Computed values

[r²SCAN+rVV10] NaCo2(SeO4)2(OH)·H2O [Cm, No. 8]: ρ = 4.05 g/cc, ΔE vs. competing phases = 34 meV per atom, atomisation energy per atom = 4.02 eV per atom
[strained cells' levels (r²SCAN, without spin-orbit coupling)] LiAgGa2S4 [I-4, No. 82]: conduction-band deformation potential = 4.7 eV
[HSE06+D3] BaSeO4 [Pnma]: atomic volume = 15.4 Å³/atom; vs lab value: volume 15.63 Å³/atom (293 K, diffraction)
[r²SCAN] Ca3Zr2O7 [Cmc21, No. 36]: ΔH_f = -3.51 eV per atom
[r²SCAN+U] CoGa2O4 [Fd-3m, No. 227]: calculated minimum vertical gap between the valence and conduction bands = 2.94 eV, calculated energy gap including spin-orbit interaction = 2.64 eV; vs lab value: band gap 3.55 eV (spinel)
[G0W0 from r²SCAN, with spin-orbit coupling where it matters, at 300 K] ScInTe3 [R3m, No. 160], start: r²SCAN, carriers: holes: G0W0 hole density-of-states effective mass = 0.67 m_0
[Boltzmann equation in r²SCAN+rVV10] ordered CdTe0.25Se0.75 [R3m, No. 160]: relative coherence contribution to the lattice thermal conductivity at 300 K (BTE, r2SCAN) = 4.00 %, lattice thermal conductivity anisotropy ratio κ_max/κ_min at 300 K (BTE, r2SCAN) = 1.10, lowest directional κ_L at 300 K (r2SCAN, phonon BTE) = 3.26 W/mK, mean relative phonon linewidth at 300 K (BTE, r2SCAN) = 3.00 %, average lattice thermal conductivity at 300 K (r2SCAN+rVV10) = 3.5 W/mK
[r²SCAN] Ba2Nb2O7 [P-1, No. 2]: static dielectric constant = 10.9
[r²SCAN] Hf3Al2(3 1 0) slab [P42/mnm, No. 136]: γ_surf = 1.96 J/m²
[HSE06] ordered Sc0.5Ga0.5N [Pna21, No. 33]: atomic volume = 12.7 Å³/atom
[HSE06 with spin-orbit coupling where it matters, averaged at 300 K, over all directions] AgIn3As2S2 [P-4m2, No. 115]: avg. m_h* at the HSE06 level = 0.63 m_0
[r²SCAN+rVV10] Pb3GeTe4 [P4/mmm, No. 123]: atomic volume = 32.5 Å³/atom